Computed values

| compound | symmetry | system | observed | theory | remark | highest zone-center phonon frequency [cm⁻¹] |
|---|---|---|---|---|---|---|
| InSbSeTe2 | - | 2D slab, at the lattice parameters of BiSbSeTe2 | - | PET-OMAD-S (machine-learned potential) | without LO-TO splitting | 177 |
| NaCl-type LiH | - | - | highest zone-centre phonon 592 cm⁻¹ (zone-centre TO phonon) | r2SCAN | without LO-TO splitting | 606 |
| rhombohedral TaNb3C4 | R-3m | - | - | MACE-MPA-0 (machine-learned potential) | without LO-TO splitting | 673 |
| trigonal TaNbC2 | P3m1 | - | - | MACE-MPA-0 (machine-learned potential) | without LO-TO splitting | 691 |
| cubic AgW | Pm-3m | - | - | r2SCAN | without LO-TO splitting | 160 |
| trigonal MgCd2Zn5Se8 | P3m1 | - | - | SevenNet-0 (machine-learned potential) | without LO-TO splitting | 277 |
| 2H-WSe2 | P63/mmc | -1.2% uniaxial strain along [0001] | unstrained WSe2 (P63/mmc): highest zone-centre phonon 310 cm⁻¹ (resonant Raman scattering) | optB88-vdW | without LO-TO splitting | 296 |
| trigonal TiSiC2 | P3m1 | [0001] axis strained uniaxially by -1% | - | PET-MAD-S 1.6 (machine-learned potential) | without LO-TO splitting | 790 |